ordered Hf$_{0.5}$Zr$_{0.5}$Si in Pmm2 by r²SCAN -> density of states within about 0.4 eV of the Fermi energy 0.361 states/eV per atom
Cl1 In4 S1 Se2 in Cm by PBE -> theoretical density 4.878 g cm⁻³, average nearest-neighbor distance ⟨d$_{NN}$⟩ 2.788 Å, a-axis lattice constant 11.43 Å, b-axis lattice constant 6.873 Å, cell length c 8.235 Å, conventional unit-cell parameter β 133.9 °
rock-salt lithium chloride, +4.5% biaxial strain in the (110) plane, other dimensions held by PBEsol -> total energy per atom referenced to zero strain 14.78 meV/atom, mean in-plane stress σ$_∥$ (positive = tensile) 3.141 GPa
ordered Mg$_{0.5}$Zn$_{0.5}$O in P3m1, +3% biaxial strain in the (0001) plane, other dimensions held by PBEsol -> calculated minimum vertical band gap 1.567 eV [experiment: Mg0.5Zn0.5O (alloy, P63mc): band gap = 4.5 eV (film)]
Al3 Ga1 O8 Zn2 in Cm by SevenNet-0 (machine-learned potential) -> heat of formation -2.30 eV/atom
WTiO4 in Cmmm by PBE -> lowest optical phonon frequency at Γ (imaginary shown as negative) 148.8 cm^-1
Ba1 O6 Ru1 Sr1 Ti1 in P4mm, -2.25% biaxial strain in the (110) plane, other dimensions held by PBE (remark: doubtful) -> DOS spin polarization near E$_F$ 8.59 %, highest spin magnetic moment among all atomic sites 0.211 μ_B, total energy per atom referenced to zero strain 17.50 meV/atom
potassium hexachloroniobate(V) in F$\bar{4}$3m, +0.8% biaxial strain in the (001) plane by HSE06 -> calculated energy gap 3.03 eV